Benchmark for Li5Ca7Sn11 (Cmcm)

Volume. Calculations give 27.38 Å³/atom with r2SCAN meta-GGA. Experiment gives 27.36 Å³/atom (293 K, diffraction).